Computed values

r2SCAN with spin-orbit coupling, by independent particles and with the shift to HSE06's gap, where absorption reaches 1 per μm gives chalcopyrite MgSiP2 (gap: HSE06, wavelength: 589, thickness: 500) (remark: 0.89 eV above the gap) an E(α = 1 μm⁻¹) with SOC of 2.85 eV.

DD-r2SCANH with spin-orbit coupling gives SrCuSF (P4/nmm) a difference between the lowest direct and fundamental band gaps (E_dir − Eg) in DD-r2SCANH of 0.00 eV.

HSE06 predicts that AlS (No. 58) has a theoretical smallest direct band-gap energy Eg,dir of 2.68 eV.

r2SCAN predicts that V15P64S (C2) has an atomic volume of 16.8 Å^3/atom.

HSE06, as a correction to r2SCAN+rVV10 predicts that the (001) facet of As2S3 (No. 2) has a HSE06 E_vac − E_VBM at the most stable surface of 6.05 eV and a HSE06 electron affinity of 4.26 eV.

r2SCAN+U gives V2O3 (C2/c) a mass density of 4.91 g/cm^3 and a decomposition energy ΔEd (compound minus competing phases) of -47 meV/atom. As measured, V2O3 (corundum, R-3c) has a density of 4.87 g/cm³ (given as specific gravity).

r2SCAN predicts that the (01-12) facet of Ca7Zr8SnB16O48 (No. 148) has a surface energy per unit area of 0.76 J/m^2.

r2SCAN+rVV10 predicts that layered perovskite IrSr2O4 has an atomic volume of 13.7 Å^3/atom. Experimentally, it has a volume of 13.89 Å³/atom (diffraction).

r2SCAN predicts that Cr2P5O16 (No. 13) has a K0 of 47 GPa.

HSE06 gives VZn2N3 (No. 36) a theoretical electronic band gap of 2.35 eV. When VZn2N3 (alloy, P63mc) is measured, the band gap is 2.15 eV (film, optical transmittance edge).

r2SCAN predicts that the (110) surface of BaPt2Ga2 (P21/c) (remark: on (110), nearest to Pt) has a r2SCAN H2(g) dissociative chemisorption barrier of 0.06 eV.

r2SCAN predicts that the (010) surface of Tl2Cu2GeTe4 (Fmm2) has a surface energy per unit area of 0.17 J/m^2.